(0001) Ba5Nb4O15 surface (P-3m1) by r2SCAN+rVV10 -> valence band maximum below the vacuum level 5.12 eV
Ag3Ge5P6 (I-43m), interstitial Al by r2SCAN, against HSE06's band edges -> deepest defect level measured from the nearest band edge 0.33 eV
NiIn36Te17Se18 (P3m1) by r2SCAN+rVV10 -> density 5.62 g/cm^3, energy above the convex hull of competing phases 53 meV per atom, cohesion energy 3.15 eV atom⁻¹
ScWN3 (Cc), spin-paired calculation by r2SCAN -> density 7.76 g/cm^3, cohesion energy 6.38 eV atom⁻¹
Rh4Ge (Cmmm) by r2SCAN (remark: the magnetic order is undecided) -> net spin moment 0.43 μB/atom
B2 YIn (Pm-3m) by r2SCAN -> volume per atom 26.5 Å3/atom [experiment: volume = 27.65 Å³/atom (diffraction)]
LiRu2O6 (P4_2/mnm) by r2SCAN -> density 5.42 g/cm^3, energy above the convex hull of competing phases 24 meV per atom, cohesion energy 4.68 eV atom⁻¹, N(EF) 0.53 per eV per atom
Sr15InGe16O48 (Fmm2) by r2SCANh -> volume per atom 11.0 Å3/atom
BaAlF5 (P2_12_12_1) by r2SCAN -> calculated band gap Eg 8.70 eV
(110) CuInSeS surface (I2_12_12_1) by r2SCAN+rVV10 -> surface energy per unit area 0.60 J/m2
(011) Sr2MoO5 surface (P1) by r2SCAN+U -> adsorption energy of atomic hydrogen on a surface anion -0.41 eV
Y3Pd4Al7 (C2/m), (001) surface by r2SCAN+rVV10 -> surface energy per unit area 1.58 J/m2
MnCo10B3 (Fm-3m), (111) surface by r2SCAN -> surface energy per unit area 2.35 J/m2
cubic Hf3N4 (I-43d) by r2SCAN -> bulk modulus B0 216 GPa [experiment: bulk modulus = 227 GPa (powder, compression measurements)]
La2Pd2Al (C2/c), (201) surface by r2SCAN -> surface energy per unit area 1.04 J/m2
Y3GaTe2 (C2/m) by r2SCAN+rVV10 -> volume per atom 28.3 Å3/atom
AgPTe (Pnma) by r2SCAN -> heat of formation 0.05 eV atom⁻¹
Cd3ZnTe4 (I-42m) by r2SCAN+rVV10 -> G-modulus 16 GPa, Young's modulus E 42 GPa
GdSb2O4I (P4/mmm) by r2SCAN -> site magnetic moment (max.) 6.88 Bohr magnetons, volume magnetization μ0M 0.00 T, energy by which FM order is favored over the best competing order -1 meV per magnetic atom
(110) Mg2Ir5AlB2 surface (P4/mbm), same facet, different termination by r2SCAN -> surface energy per unit area 2.28 J/m2
Y2Fe3Al (R-3m) by r2SCAN -> heat of formation -0.12 eV atom⁻¹
AgHg2AlS4 (I-42m), Ni dopant on an Al site (NiAl) by r2SCAN, against HSE06's band edges -> donor depth below Ec 1.53 eV, acceptor level above the VBM 1.02 eV, deepest defect level measured from the nearest band edge 0.55 eV
PbMgCdO4 (Imma) by r2SCAN -> net spin moment 0.00 μB/atom
stannite CuZn2InS4 (I-42m) by r2SCAN -> density 4.46 g/cm^3, energy above the convex hull of competing phases 5 meV per atom, cohesion energy 3.43 eV atom⁻¹